1T-PtS2 (P-3m1)
functional: vdW-DF2
lattice parameter along the a axis: 3.677 Å
lattice parameter c: 5.478 Å
observed: a = 3.55, c = 5.03 Å (CdI2 type (C6))

tetragonal AgGaS$_{2}$
functional: PBE
lattice parameter along the a axis: 5.774 Å
lattice parameter c: 10.621 Å
observed: a = 5.758, c = 10.306 Å (chalcopyrite)

chalcopyrite CdGeAs$_{2}$
functional: AM05
lattice parameter along the a axis: 5.959 Å
lattice parameter c: 11.322 Å
observed: a = 5.942 Å (chalcopyrite, X-ray diffraction)

B1 RbI
functional: PBE+D3
lattice parameter along the a axis: 7.322 Å
observed: a = 7.34 Å (298 K)

LiIO$_{3}$ (P6$_{3}$)
functional: HSEsol
lattice parameter along the a axis: 5.401 Å
lattice parameter c: 5.044 Å
observed: a = 5.481 Å

hexagonal Laves phase CaMg$_{2}$
functional: RPBE
lattice parameter along the a axis: 6.317 Å
lattice parameter c: 10.217 Å
observed: a = 6.23, c = 10.12 Å (C14)

L21 Ni$_{2}$TiSn
functional: vdW-DF-cx
lattice parameter along the a axis: 6.050 Å
observed: a = 6.089 Å (AlCu2Mn type, powder)

brunogeierite (Fe$_{2}$GeO$_{4}$)
functional: r2SCAN0
lattice parameter along the a axis: 8.375 Å
observed: a = 8.411 Å (spinel)

NaCrSi$_{2}$O$_{6}$ (C2/c)
functional: revTPSS
lattice parameter along the a axis: 9.648 Å
lattice parameter b: 8.736 Å
lattice parameter c: 5.288 Å
angle β between lattice vectors a and c: 107.45 °
observed: a = 9.567, b = 8.695, c = 5.263 Å (10 K, neutron powder diffraction, on the paper's own axes)

thenardite (Na2SO4) (Fddd)
functional: BLYP
lattice parameter along the a axis: 5.975 Å
lattice parameter b: 10.085 Å
lattice parameter c: 12.533 Å
observed: a = 5.86 Å (oF56, on the paper's own axes)

K2B4O7 (P-1)
functional: vdW-DF3-opt2
lattice parameter along the a axis: 6.485 Å
lattice parameter b: 9.539 Å
lattice parameter c: 10.393 Å
α: 89.45 °
angle β between lattice vectors a and c: 77.20 °
angle between the a and b axes: 78.69 °

zinc-blende AlAs (F-43m)
functional: revTPSS
lattice parameter along the a axis: 5.673 Å
observed: a = 5.64 Å (zincblende (B3))

CdCl$_{2}$ (R-3m)
functional: SCAN
lattice parameter along the a axis: 3.846 Å
lattice parameter c: 18.118 Å
observed: a = 3.854, c = 17.46 Å (hexagonal)

pyrochlore Sn$_{2}$Ta$_{2}$O$_{7}$
functional: PBE
lattice parameter along the a axis: 10.719 Å
observed: a = 10.47 Å (diffraction)

hydroxyl topaz (Al$_{2}$SiO$_{4}$(OH)$_{2}$) (Pnma)
functional: RPBE
lattice parameter along the a axis: 9.114 Å
lattice parameter b: 8.737 Å
lattice parameter c: 4.770 Å

CrF$_{2}$ (P2$_{1}$/c)
functional: SCAN
lattice parameter along the a axis: 3.602 Å
lattice parameter b: 4.624 Å
lattice parameter c: 5.492 Å
angle β between lattice vectors a and c: 121.90 °
observed: a = 3.513, b = 4.713, c = 5.565 Å (293 K, powder XRD, on the paper's own axes)

CePt$_{2}$ (Fd-3m)
functional: r2SCAN
lattice parameter along the a axis: 7.761 Å
observed: a = 7.73 Å (MgCu2 type (C15), X-ray diffraction)

tetragonal ZrAl$_{3}$
functional: PBE+D3
lattice parameter along the a axis: 3.968 Å
lattice parameter c: 17.093 Å
observed: a = 4.007, c = 17.286 Å (D0_23)

TiRh3 (Pm-3m)
functional: OFR2
lattice parameter along the a axis: 3.807 Å
observed: a = 3.823 Å (L1_2)

KInSe$_{2}$ (C2/c)
functional: HSE06+D3
remark: it relaxed far from the starting structure
lattice parameter along the a axis: 11.289 Å
lattice parameter b: 11.301 Å
lattice parameter c: 14.952 Å
angle β between lattice vectors a and c: 95.89 °

Cu3Au-type HfRh$_{3}$
functional: OFR2
lattice parameter along the a axis: 3.898 Å
observed: a = 3.912 Å (experimental value quoted from earlier work)

BaTi$_{4}$O$_{9}$ (Pmmn)
functional: HSEsol
lattice parameter along the a axis: 3.749 Å
lattice parameter b: 14.431 Å
lattice parameter c: 6.250 Å
observed: a = 3.794, b = 14.527, c = 6.293 Å (on the paper's own axes)

FeB-type HfSi (Pnma)
functional: RPBE
lattice parameter along the a axis: 6.946 Å
lattice parameter b: 3.817 Å
lattice parameter c: 5.279 Å
observed: a = 6.889, b = 3.772, c = 5.223 Å (diffraction, on the paper's own axes)

Hf$_{2}$Au (I4/mmm)
functional: HSE06
lattice parameter along the a axis: 3.240 Å
lattice parameter c: 11.611 Å
observed: a = 3.231, c = 11.606 Å (X-ray powder diffraction)

K2NiF4-type Sr$_{2}$RuO$_{4}$
functional: rVV10
lattice parameter along the a axis: 3.905 Å
lattice parameter c: 12.922 Å
observed: a = 3.875, c = 12.728 Å (K2NiF4 type)

green phase BaHo$_{2}$CuO$_{5}$
functional: HSE06
lattice parameter along the a axis: 12.093 Å
lattice parameter b: 5.628 Å
lattice parameter c: 7.119 Å
observed: a = 12.182, b = 5.663, c = 7.134 Å (diffraction, on the paper's own axes)

fluorite-type LaH2 (Fm-3m)
functional: BLYP
lattice parameter along the a axis: 5.736 Å
observed: a = 5.663 Å (cubic, 0 K)

Nd3Ga3Ge2O10S3 (P-62c)
functional: vdW-DF-cx
lattice parameter along the a axis: 10.029 Å
lattice parameter c: 7.328 Å
observed: a = 10.016, c = 7.337 Å (hexagonal, single crystal)

C14 HfMn2 (P63/mmc)
functional: RPBE
lattice parameter along the a axis: 4.989 Å
lattice parameter c: 8.216 Å
observed: a = 4.995, c = 8.213 Å (MgZn2 type, X-ray powder diffraction)

cadmoindite (CdIn$_{2}$S$_{4}$)
functional: B3LYP
lattice parameter along the a axis: 11.070 Å
observed: a = 10.797 Å (spinel)

cubic CsCaCl$_{3}$
functional: BEEF-vdW
lattice parameter along the a axis: 5.524 Å
observed: a = 5.396 Å (perovskite)

rock-salt ZrN
functional: r2SCAN0
lattice parameter along the a axis: 4.563 Å
observed: a = 4.576 Å (cubic, powder)